DFT results

| Formula | Symmetry | System | Theory | Remark | Result | expt. |
|---|---|---|---|---|---|---|
| Al | I4/mmm | Fe substituting for Al, 1 in 36 | r²SCAN | - | average DOS within approximately ±0.4 eV of the Fermi level 0.378 states/eV per atom; spin polarization P close to the Fermi level -6.72 %; total spin moment ms of the cell 2.117 μB; maximum site-projected spin moment 2.403 μB | - |
| HfZrTiN3 | Imm2 | neutral Ti-on-Hf antisite, 30-atom cell | PBE | - | mean outward displacement of first-shell atoms from the defect site -0.019 angstrom; max. displacement of host atoms 0.076 angstrom | - |
| trigonal TiMoN₂(10-10) surface | P-3m1, trigonal | thickness t = 4.9 Å | AM05 | - | average DOS within approximately ±0.2 eV of the Fermi level 0.566 states/eV per atom | - |
| rhombohedral Bi₃SbSn₄O₁₄ | R-3m, rhombohedral | - | LAK | - | directional harmonic mean hole mass ⟨1/mh*⟩⁻¹ 3.903 m₀ | - |
| wurtzite GaP | P63mc | (11-20) surface, 11.5 Å film | HSE06@PBE | - | calculated minimum direct energy gap 2.429 eV | GaP (P63mc): band gap = 2.19 eV (nanostructure, film, 10 K, photoluminescence excitation) |
| NbVMoO8 | Cm | F substituting for O (site 5 of 8), 12.5% F | r²SCAN | doubtful: two programs disagree under PBEsol | unit cell dimension a 20.20 angstrom; lattice constant b 3.795 angstrom; lattice parameter c 3.925 angstrom | - |
| CsNiCl3-type caesium cadmium bromide(10-10) surface | - | thickness t = 13.2 Å | RPBE | - | ionization potential (IP) 5.72 eV | - |
| tetragonal cadmium aluminum sulfide | I4₁/amd, tetragonal | selenium at the sulfur position, 1 out of 16 | PBEsol | - | unit cell dimension a 7.277 angstrom; lattice parameter c 10.28 angstrom; average of the 4 shortest interatomic distances from the doping site 2.532 angstrom; volume change per atom 1.036 % | - |
| orthorhombic HfTi₃N₄Cl₄ | Cmm2, orthorhombic | - | PET-OMAD-S+D3(BJ) (machine-learned potential) | without LO-TO splitting | highest phonon wavenumber at q = 0 (without LO–TO splitting) 814 1/cm | - |
| CuPN2 | I-42d | (110) surface, 6.2 Å film | PBE+D4 | - | electron affinity χ 4.12 eV | - |
| trigonal ordered Cd₀.₅Zn₀.₅Te | P3m1, trigonal | - | LDA | doubtful: it includes the strain energy of another functional's geometry | heat of formation -0.23 eV atom⁻¹ | - |
| rhombohedral HfTaC₂ | R-3m, rhombohedral | nitrogen at the carbon position, with 7.14% nitrogen | PBEsol | - | average DOS within approximately ±0.4 eV of the Fermi level 0.263 states/eV per atom | - |
| rhombohedral K₄BePAs | R3m, rhombohedral | - | PBE | - | c33 43.95 GPa; c44 4.16 GPa; Voigt-Reuss-Hill Poisson ratio ν_VRH 0.299; polycrystalline longitudinal sound velocity 3.809 km/s; shear sound speed (polycrystalline) 2.038 km/s; Debye characteristic temperature from elastic data 209.8 K | - |
| monoclinic ordered GaP₀.₅As₀.₅ | Cm, monoclinic | neutral arsenic vacancy (site 2 of 2), 32-atom simulation cell, with respect to the elemental phases | LDA | doubtful: it includes the strain energy of another functional's geometry | E_form 3.57 eV | - |
| rhombohedral Li₄Mg₂PbSn | R-3m, rhombohedral | neutral tin vacancy, 32-atom simulation cell, with respect to the elemental phases | MS2 | doubtful: it includes the strain energy of another functional's geometry | E_form 2.11 eV | - |
| chalcopyrite silver indium diselenide(110) surface | I-42d, tetragonal | thickness t = 6.4 Å | HSEsol | - | calculated minimum direct energy gap 2.256 eV | bulk AgInSe2 (I-42d): band gap = 1.18 eV |